Within DFT (PBE), orthorhombic Cd$_2$Zn$_3$Se$_4$Te (space group Imm2) is found to have a unit-cell parameter a of 4.229 Å, a length of lattice vector b of 4.248 Å, a unit-cell parameter c of 30.20 Å, a crystallographic density D$_x$ of 5.292 g/cm³, a ⟨d$_{NN}$⟩ of 2.575 Å and a minimum nearest-neighbour distance of 2.510 Å.
Se substituting for B (site 2 of 4) in WMoB4 (space group R3m) (1 in 16) was studied in DFT-LDA, where its unit-cell parameter a equals 3.031 Å, its unit-cell parameter c equals 21.02 Å, its ⟨d⟩ from the doped site to its 3 NNs equals 2.121 Å and its relative change in mean atomic volume equals 4.652 %.
Within DFT (PBEsol), B substituting for N in Ti4CN (space group I-4m2) (1 in 5) is found to have a unit-cell parameter a of 4.186 Å, a unit-cell parameter c of 8.798 Å, a ⟨d⟩ from the doped site to its 6 NNs of 2.149 Å and a relative change in mean atomic volume of 1.286 %.
Within DFT (PBE), monoclinic Mg$_2$C$_2$O$_3$Se$_3$ (space group C2) is found to have a unit-cell parameter a of 8.387 Å, a length of lattice vector b of 8.086 Å and a unit-cell parameter c of 6.069 Å.
A sheet of NbWS3Se was studied in DFT (PBEsol), where its unit-cell parameter a equals 3.261 Å, its length of lattice vector b equals 5.655 Å and its out-of-plane distance between the outermost atoms equals 3.268 Å.
Experiment gives CoC2N2S2 (C2/m) a = 10.612, b = 3.709, c = 6.14 Å (1.5 K, neutron powder diffraction, on the paper's own axes) and a density of 1.955 g/cm³. Within r2SCAN+rVV10, monoclinic CoC$_2$N$_2$S$_2$ (space group C2/m) is found to have a unit-cell parameter a of 10.20 Å, a length of lattice vector b of 3.585 Å, a unit-cell parameter c of 5.927 Å, a crystallographic density D$_x$ of 2.788 g/cm³, a ⟨d$_{NN}$⟩ of 1.400 Å and a conventional unit-cell parameter β of 105.8 degrees.
As measured, WB (I41/amd) has a = 3.115, c = 16.93 Å (α, MoB type). alpha-WB (space group I41/amd) was studied in DFT-LDA, where its unit-cell parameter a equals 3.101 Å and its unit-cell parameter c equals 16.78 Å.
Within DFT (PBE), orthorhombic ordered GaP$_{0.8}$As$_{0.2}$ (space group Imm2) is found to have a unit-cell parameter a of 3.928 Å, a length of lattice vector b of 19.63 Å and a unit-cell parameter c of 5.547 Å.
Ga substituting for Zn in rhombohedral ordered Mg$_{0.5}$Zn$_{0.5}$O (space group R$\bar{3}$m) (substitution level 1/7) was studied in DFT (PBE), where its unit-cell parameter a equals 3.060 Å, its unit-cell parameter c equals 14.90 Å, its ⟨d⟩ from the doped site to its 6 NNs equals 2.118 Å and its relative change in mean atomic volume equals 1.819 %.
Within DFT (PBEsol), Si substituting for Al in rhombohedral cadmium indium aluminum oxide (CdInAlO$_4$) (space group R3m) (substitution level 1/4) is found to have a unit-cell parameter a of 3.315 Å, a unit-cell parameter c of 27.09 Å, a ⟨d⟩ from the doped site to its 5 NNs of 1.773 Å and a relative change in mean atomic volume of -0.020 %.
Within DFT (PBE), trigonal Pt-Cu-Al compound PtCuAl$_3$ (space group P3m1) is found to have a unit-cell parameter a of 4.239 Å, a unit-cell parameter c of 5.075 Å, a crystallographic density D$_x$ of 7.142 g/cm³, a ⟨d$_{NN}$⟩ of 2.494 Å and a minimum nearest-neighbour distance of 2.459 Å.
Within DFT (r2SCAN), Au substituting for Cd in greenockite (CdS) (substitution level 1/18) is found to have a unit-cell parameter a of 4.146 Å, a unit-cell parameter c of 6.781 Å, a ⟨d⟩ from the doped site to its 4 NNs of 2.490 Å and a relative change in mean atomic volume of -0.620 %.
Sn substituting for P (site 1 of 2) in trigonal Al$_3$AsP$_2$ (space group P3m1) (substitution level 1/18) was studied in DFT (r2SCAN), where its unit-cell parameter a equals 3.946 Å, its unit-cell parameter c equals 9.594 Å, its ⟨d⟩ from the doped site to its 4 NNs equals 2.591 Å and its relative change in mean atomic volume equals 1.464 %.
Experimentally, AlAs (zincblende, F-43m) has a density of 3.717 g/cm³ (300 K). Within DFT (r2SCAN), SC16 AlAs is found to have a unit-cell parameter a of 6.968 Å, a crystallographic density D$_x$ of 4.002 g/cm³, a ⟨d$_{NN}$⟩ of 2.409 Å and a minimum nearest-neighbour distance of 2.409 Å.
Within DFT (PBE), a thin film exposing the (110) face of Ru-Al compound RuAl (~11 Å thick) is found to have a unit-cell parameter a of 3.004 Å, a length of lattice vector b of 4.248 Å, a ⟨d$_{NN}$⟩ of 2.586 Å and an out-of-plane distance between the outermost atoms of 8.442 Å.
monoclinic ordered Ga$_{0.375}$Al$_{0.625}$N (space group Cm) was studied in DFT-LDA, where its unit-cell parameter a equals 20.86 Å, its length of lattice vector b equals 3.118 Å and its unit-cell parameter c equals 5.391 Å.